Q: What does DFT-HSE06 give for the BaYIn2 (110) surface (P4/mmm) (d_slab = 13.8 Å)?
A: The theoretical band gap is 0.0 eV.

Task: estimate the DFT-HSE06 result for the Ca2Cu4SiGe (10-10) surface (P-3m1) (d_slab = 7.1 Å).
Answer: theoretical band gap 0.0 eV

Q: What does HISS+SOC give for an ultrathin sheet of antimony monophosphide (SbP) (P-1) (layer number N = 1)?
A: The theoretical band gap is 0.0 eV.

Task: estimate the DFT-PBEsol result for the (010) surface of Zr3MoRu2Si3 (Amm2) (11.8 Å film).
Answer: theoretical band gap 0.0 eV

Q: What does DFT-r2SCAN give for Ru4CoNi2 (Fmm2)?
A: The theoretical band gap is 0.0 eV.

Task: estimate the DFT-HSE06 result for Be2In4SiGeN8 (Amm2).
Answer: theoretical band gap 2.3 eV

Task: estimate the HISS result for the (010) surface of BiTaO4 (Cm) (5.9 Å film).
Answer: theoretical band gap 4.8 eV
Experiment gives bulk BiTaO4 (P-1) a band gap of 2.77 eV (powder, UV-visible diffuse reflectance).

Task: estimate the DFT-HSE06 result for Zn2Al7 (P-31m).
Answer: theoretical band gap 0.0 eV